DFT results

We ran HSE06 on Cd substituting for Zn in a sheet of SnZnSSe (1 in 9) (remark: doubtful) and found that its VBM depth below vacuum is 6.20 eV.

We ran r2SCAN+rVV10 on chromium substituting for aluminum (Cr_Al) in A15 Nb3Al (sublattice concentration 1/16) and found that its density of electronic states g(E) within roughly 0.4 eV on either side of the Fermi level is 1.144 states/eV per atom.

When Bi6Se4S2Te3 (space group No. 8) is calculated with r2SCAN+D3(BJ), the average volume per atom is 30.2 Å3/atom.

When a (100)-oriented slab of intermetallic Ir3Co (around 8 angstroms thick, outermost cobalt swapped out for iron) is calculated with r²SCAN (remark: doubtful), the total magnetic moment per atom is 0.86 μB per atom.

We ran r²SCAN on iron substituting for cobalt (Fe_Co) in intermetallic Sc2Ru3Co (space group No. 166) (sublattice concentration 1/4) and found that its ΔE_sub is 0.04 eV.

When arsenic substituting for sulfur (As_S) (site 3 of 3) in yttrium nickel aluminum sulfide Y3NiAlS7 (space group No. 173) (sublattice concentration 1/14) is calculated with r2SCAN0, the calculated electronic gap between occupied and empty levels is 2.250 eV, the total magnetization of the cell is 3 μ_B and the maximum spin magnetic moment on a single atom is 1.486 μ_B.

When Li14P2N6O3 (space group No. 147) is calculated with r²SCAN, the lattice parameter along the a axis is 5.622 angstrom and the lattice constant c is 7.948 angstrom. In the lab, it shows a = 5.688, c = 8.085 Å (powder X-ray diffraction).

We ran r²SCAN on the ruthenium iridium oxide RuIrO4 (space group No. 109) and found that its density of electronic states g(E) within roughly 0.4 eV on either side of the Fermi level is 0.457 states/eV per atom.

We ran HSE06 on sulfur substituting for selenium (S_Se) (site 1 of 2) in Ge5Se6 (space group No. 12) (16.7% S doping) and found that its density of electronic states g(E) within roughly 0.4 eV on either side of the Fermi level is 0.325 states/eV per atom.

We ran HSE12s on the (100) surface of Pt2NiCu3 (space group C2/m) (11.7 Å film) and found that its work function φ is 4.62 eV.

We ran rev-vdW-DF2 on tantalum substituting for niobium (Ta_Nb) in magnesium niobium oxide Mg3Nb6O11 (space group No. 164) (sublattice concentration 1/12) and found that its calculated electronic gap between occupied and empty levels is 0.143 eV.

We ran WC on a (100)-oriented slab of rhodium germanide Rh2Ge (around 11 angstroms thick, outermost rhodium swapped out for cobalt) and found that its calculated bandgap energy is 0.00 eV.

When selenium substituting for arsenic (Se_As) in B4PAsSb2 (space group No. 25) (sublattice concentration 1/8) is calculated with r²SCAN (remark: doubtful), the ΔE_sub is 1.42 eV.

We ran HSE06 on a neutral Ga-on-Al antisite in BaGaAlS4 (space group P4/nbm) (28-atom cell, from the pure elements) (remark: doubtful: it includes the strain energy of another functional's geometry) and found that its formation enthalpy is 1.11 eV.

We ran r2SCAN+SOC on carbon substituting for nitrogen (C_N) (next to 5 Ti and 1 Zr) in ordered Hf0.25Zr0.75TiN (space group No. 6) (sublattice concentration 1/8) and found that its density of electronic states g(E) within roughly 0.4 eV on either side of the Fermi level is 0.475 states/eV per atom.

When the neutral hafnium vacancy (V_Hf) in intermetallic HfCoNi4 (space group No. 216) (simulation box of 24 atoms) is calculated with PBEsol, the density of electronic states g(E) within roughly 0.4 eV on either side of the Fermi level is 1.405 states/eV per atom, the spin polarization ratio near the Fermi energy is -53.19 %, the total magnetization of the cell is 12.25 μ_B and the maximum spin magnetic moment on a single atom is 1.828 μ_B.